Q: What does HSE give for a (10-11) slab of Au<sub>4</sub>InGa<sub>2</sub> (around 11 Å in thickness, indices relative to the ordered structure's axes, outermost Ga exchanged for Si)?
A: The theoretical bandgap is 0.00 eV.

Q: What does GGA-PBEsol give for a substitutional Pb impurity at the In site (site 1 of 2) in YScInN<sub>3</sub> [C2] (1-in-6 replacement) (remark: doubtful)?
A: The total magnetization of the cell is 0.468 Bohr magnetons and the maximum site-projected spin moment is 0.079 Bohr magnetons.

Task: estimate the vdW-DF result for a substitutional Ba impurity at the La site in LaPd<sub>5</sub>P [P4/mmm] (1-in-4 replacement) (remark: doubtful: it includes the strain energy of another functional's geometry).
Answer: ΔE<sub>sub</sub> 1.57 eV

Q: What does HSE give for the (010) surface of Ca6S5 [C2/m] (17.9 Å film)?
A: The electron affinity χ is 2.12 eV.

Task: estimate the HSE result for the (11-20) surface of CaY2Te3 [P-3m1] (10.9 Å film).
Answer: WF 2.74 eV

Task: estimate the MACE-MPA-0 (machine-learned potential) result for CdSe [Pmmn].
Answer: ΔE<sub>f</sub> -0.57 eV per atom
Experimentally, CdSe (P63mc) has a formation enthalpy of -143 kJ/mol (298 K, experimental value quoted from handbooks).

Q: What does r²SCAN+D3(BJ) give for a sheet of ScSb5Se3Te6 [Cm] (1 layer) (remark: doubtful)?
A: The ionisation energy is 5.26 eV.

Q: What does HSE06+BSE give for a sheet of GeO [Imm2] (1 layer)?
A: The binding energy of the lowest zero-momentum exciton is 1.526 eV and the energy of the lowest optically active exciton is 2.642 eV.

Q: What does r²SCAN give for the (11-20) Cd<sub>2</sub>HgS<sub>3</sub> surface [P3m1] (8.3 Å thin film)?
A: The average nearest-neighbor distance ⟨d<sub>NN</sub>⟩ is 2.486 angstrom, the vertical distance between the film's topmost and bottommost nuclei is 6.762 angstrom and the shortest interatomic distance d<sub>min</sub> is 2.471 angstrom.

Q: What does r²SCAN+D3(BJ) give for BiSe<sub>2</sub>Cl<sub>4</sub> [P-1]?
A: The volume per atom is 29.9 A^3/atom.

Task: estimate the HSE12s result for the (11-20) PbHfO<sub>3</sub> surface [R-3] (8.5 Å thin film).
Answer: theoretical E<sub>g</sub> (direct) 4.552 eV
In the lab, bulk PbHfO3 (perovskite, Pbam) shows a band gap of 3.4 eV (optical measurement).

Q: What does GGA-PBEsol give for Cr substituting for Sc in MgScInS4 [Imma] (1 in 4)?
A: The total magnetization of the cell is 3 Bohr magnetons and the maximum site-projected spin moment is 2.717 Bohr magnetons.

Task: estimate the r²SCAN+rVV10 result for Sn<sub>6</sub>SiO<sub>8</sub> [F-43m].
Answer: theoretical largest E<sub>g</sub> near the Fermi energy 1.673 eV and theoretical ε(lowest unoccupied) − ε(highest occupied) 1.673 eV

Task: estimate the r²SCAN result for S substituting for P in Mg2Sn2PAs3 [C2] (1 in 4).
Answer: unit-cell edge length a 13.43 angstrom, lattice parameter b 6.018 angstrom, c-axis length 6.046 angstrom, average bond length at the dopant site (4 nearest neighbors) 2.593 angstrom and lattice volume change on a per-atom basis 0.459 %

Q: What does LDA give for a substitutional Pt impurity at the Ti site (site 2 of 2) in gamma-Ti<sub>3</sub>O<sub>5</sub> (1-in-12 replacement)?
A: The density of electronic states g(E) within roughly 0.4 eV on either side of the Fermi level is 0.488 states/eV per atom.

Q: What does HSE give for a substitutional Si impurity at the P site in chalcopyrite CdGeP<sub>2</sub> [I-42d] (1-in-16 replacement) (remark: doubtful: it includes the strain energy of another functional's geometry)?
A: The ΔE<sub>sub</sub> is 1.64 eV.